DFT results

[MACE-MPA-0 (machine-learned potential)] CoIrAl5 (space group Cm, monoclinic): lowest Γ-point phonon frequency excluding acoustic modes (imaginary reported as negative) = 75.42 cm-1
[PET-OMat-S (machine-learned potential)] TaNb5N6 (space group P-6m2, hexagonal): V/N = 10.9 Å^3/atom
[r²SCAN] GaAl2N3 (space group P3m1, trigonal): V/N = 10.7 Å^3/atom
[r²SCAN] LaSO (space group Cmce, orthorhombic), uniaxial strain ∥ [100]: +0.75%: lowest Γ-point phonon frequency excluding acoustic modes (imaginary reported as negative) = 103.4 cm-1
[PBE+D3(BJ)] ZrSnSe4 (space group P-3m1, trigonal), -2.4% isotropic strain within the (0001) plane: calculated E_gap = 0.00 eV
[CHGNet 0.3.0+D3(BJ) (machine-learned potential)] antiperovskite Ca3SnO: V/N = 22.1 Å^3/atom [experimental value: volume 22.59 Å³/atom (diffraction)]
[PBEsol+D3(BJ)] Bi2MgSnO6 (space group P4/mmm) (remark: doubtful: it includes the strain energy of another functional's geometry): E_f = -1.53 eV per atom
[PBEsol] SnSi2 (space group I4/mmm, tetragonal): DOS within ~0.2 eV of EF = 0.456 states/eV per atom, energy relative to the Cm phase = 158.4 meV/atom
[PET-OMat-S+D3(BJ) (machine-learned potential)] Zn3InGaO6 (space group R3m), +2.4% uniaxial strain along [1-100]: V/N = 12.1 Å^3/atom
[PBEsol] ZnLu2O4 (space group I4/mmm), on the lattice of ZnLa2O4: avg. NN distance rNN = 2.065 Å, first-shell ⟨d⟩ at the Lu site = 2.155 Å
[AM05] LiGaGe (space group P6_3mc, hexagonal), +1% isotropic strain within the (0001) plane: V/N = 17.5 Å^3/atom [experimental value: unstrained LiGaGe (P63mc): volume 17.07 Å³/atom (diffraction)]
[PET-OMAD-S (machine-learned potential)] Ag3Cu3Sn2 (space group Pm, monoclinic): lowest Γ-point phonon frequency excluding acoustic modes (imaginary reported as negative) = 67.73 cm-1
[PBEsol+D3] CdZn3O4 (space group Cm, monoclinic), +2.4% isotropic strain within the (001) plane: V/N = 12.8 Å^3/atom
[EAM (force field)] Co2AlCu (space group P-6m2, hexagonal): GH = 41.80 GPa, isotropic Young's modulus in the Voigt–Reuss–Hill (VRH) scheme = 111.7 GPa, elastic stiffness c11 = 162.2 GPa, elastic stiffness c12 = 96.28 GPa, elastic stiffness c13 = 72.53 GPa, elastic stiffness c33 = 216.5 GPa
[PBEsol] FeCoB2 (space group P2_1/m, monoclinic): DOS within ~0.2 eV of EF = 0.480 states/eV per atom, largest atomic spin magnetic moment = 0.818 μB
[MACE-MPA-0 (machine-learned potential)] Mo6PtAl (space group Pm-3, cubic): incompressibility = 266 GPa
[r2SCAN+D3(BJ)] YCl3 (space group R-3), at 1 GPa: unit cell dimension a = 6.723 Å, c lattice constant = 17.18 Å, crystallographic density Dx = 2.892 g/cm3, avg. NN distance rNN = 2.626 Å, ⟨d⟩ from the Y site to its 3 NNs = 2.626 Å [experimental value: YCl3 (monoclinic, C2/m) at ambient pressure: density 2.61 g/cm³ (298 K, X-ray density)]
[PBE] wurtzite InAs (space group P63mc), -1% uniaxial strain along [1-100]: strain energy = 0.560 meV/atom, uniaxial normal stress (compression negative) = -0.640 GPa
[PBE] PtFeNi2 (space group R3m, rhombohedral): DOS within ~0.2 eV of EF = 1.206 states/eV per atom, average Fermi velocity = 2.807 10⁵ m/s, spin polarization P close to the Fermi level = -68.17 %, largest atomic spin magnetic moment = 2.785 μB
[r²SCAN] Sn2ZrTiO6 (space group Pmm2, orthorhombic), uniaxially strained by +3% along [010], zero transverse strain: strain energy = 6.896 meV/atom, uniaxial normal stress (compression negative) = 5.612 GPa
[rVV10] MgGe2ZrO5 (space group P3m1, trigonal), +0.75% isotropic strain within the (0001) plane: calculated E_gap = 0.87 eV
[PBE+D3(BJ)] AsBiSe2Te (space group R3m, rhombohedral): calculated E_gap = 0.24 eV
[PBEsol] Ga2Al2GeO8 (space group Cm, monoclinic): shortest O–neighbor distance in the first coordination shell = 1.766 Å, maximum first-shell bond length around oxygen = 2.059 Å
[PBE] TaIrSi2 (space group Pmn2_1, orthorhombic), -1.5% isotropic strain within the (001) plane: DOS within ~0.2 eV of EF = 0.386 states/eV per atom, strain energy = 6.674 meV/atom, mean in-plane stress (negative in compression) = -5.005 GPa
[PBEsol] Ag6GeCrS8 (space group Pm, monoclinic): calculated Eg (direct) = 0.561 eV
[PBEsol] Rb4Sb3Br3 (space group Cm, monoclinic), lattice parameters set to K4Sb3Br3 values: DOS within ~0.2 eV of EF = 0.390 states/eV per atom
[PBEsol] AgHgIn6 (space group P-6m2, hexagonal): V/N = 23.9 Å^3/atom
[PBE] RuCo2MnNi4 (space group P-4m2, tetragonal) (remark: doubtful: it includes the strain energy of another functional's geometry): E_f = 0.03 eV per atom
[LAK] SnGe (space group Fm-3m): V/N = 25.3 Å^3/atom
[r²SCAN] SnGeSi (space group P3m1, trigonal), uniaxial strain ∥ [0001]: -1.2%: V/N = 25.5 Å^3/atom
[LDA] WP (space group P-6m2): incompressibility = 266 GPa
[MACE-MPA-0 (machine-learned potential)] TiSiC2 (space group P3m1, trigonal), +2% isotropic strain within the (0001) plane: strain energy = 10.29 meV/atom, mean in-plane stress (negative in compression) = 6.680 GPa